Compound	Symmetry	Case	Functional	Remark	Formation enthalpy [eV/atom]	lab value
niobium tungsten selenide NbWSe4	-	2D sheet	GGA-PBEsol	-	-0.71	-
AlGaPAs	C2	-	GGA-PBEsol	-	-0.42	-
copper scandium gallium oxide Cu2ScGaO4	P-3m1	-	LDA	-	-2.06	-
ruthenium silicide RuSi2	I4/mmm	-	GGA-PBEsol	-	-0.32	RuSi2 (phase not stated): formation enthalpy -16 kcal/mol (298 K)
V2W2Se7Te	P3m1	-	PBE+D3(BJ)	-	-0.55	-
vanadium tantalum germanide VTaGe2	Pmm2	-	MS2	doubtful: it includes the strain energy of another functional's geometry	-0.23	-
intermetallic MnFePd6	P4/mmm	-	revTPSS	doubtful: it includes the strain energy of another functional's geometry	-0.19	-
intermetallic Fe2CoPt3Ni2	Pmmm	-	optB88-vdW	doubtful: it includes the strain energy of another functional's geometry	-0.14	-
Na2Mn2AsSb	P4mm	-	GGA-PBE	not the ground state	-0.19	-
intermetallic Fe2CoPt2	I4mm	-	PET-OMat-S (machine-learned potential)	-	-0.08	-
CuHg4As3	P-6m2	-	PET-OMat-S (machine-learned potential)	-	0.24	-
Cs3BiCl6	Fm-3m	-	MACE-MPA-0 (machine-learned potential)	-	-1.73	-
CoPt	Pm-3m	-	GGA-PBE	-	0.09	CoPt (P4/mmm): formation enthalpy -26.8 kJ/mol (ordered)
PdB3P3	Amm2	-	rSCAN	doubtful: it includes the strain energy of another functional's geometry	0.07	-
platinum nickel germanide PtNiGe3	P3m1	-	r²SCAN	doubtful: it includes the strain energy of another functional's geometry	-0.09	-
HfSiO4	P2	-	BLYP	-	-3.12	HfSiO4 (I41/amd): formation enthalpy -2050 kJ/mol (powder, 298 K, drop solution calorimetry)